DFT results

fluorite-type CuAl2 ((111) biaxial strain, ε = -0.5%) was studied in PET-MAD-S 1.6 (machine-learned potential), where its E_strain equals 0.582 meV/atom and its avg. in-plane stress (+ = tension) equals -1.167 GPa. Zn8S5Se3 in P3m1 was studied in Stillinger-Weber (force field) (remark: without LO-TO splitting), where its highest Γ-point phonon frequency equals 463 cm^-1. Within B3LYP, La2MgGeO6 in P4/mmm is found to have a calculated energy gap of 5.0 eV. PbCl2-type SrF2 (+3.6% shear deformation between [001] and [010]) was studied in revPBE+D3(BJ), where its calculated energy gap equals 7.2 eV. Within RPBE, fcc Ti is found to have an elastic stiffness coefficient c44 of 59.76 GPa, an isotropic Poisson ratio (VRH) of 0.339, a longitudinal wave velocity of the polycrystalline aggregate of 5.865 km/s, a S-wave velocity of the polycrystalline material of 2.892 km/s and a Debye temperature from elastic constants of 370.2 K. In experiments on Ti (P63/mmc), the Poisson's ratio is 0.31 (polycrystal, 298 K), the longitudinal speed of sound is 6.1 km/s (isotropic) and the transverse speed of sound is 3.12 km/s. In experiments on Ti (phase not stated), the Debye temperature is 420 K (calorimetric, from low-temperature heat capacity). Within r2SCAN meta-GGA, FeCo in Pm-3m is found to have a total magnetic moment per atom of 2.4 μB per atom. Measurements on it find a saturation moment per atom of 2.42 μB (magnetization). Zr2SnO6 in C2 was studied in DFT (PBEsol), where its average nearest-neighbor distance at the 4-coordinate Zr site equals 1.951 Å. Within SCAN, Hf2LaRbS6 in P4/mmm (remark: doubtful: it includes the strain energy of another functional's geometry) is found to have a ΔH_f of -1.9 eV/atom.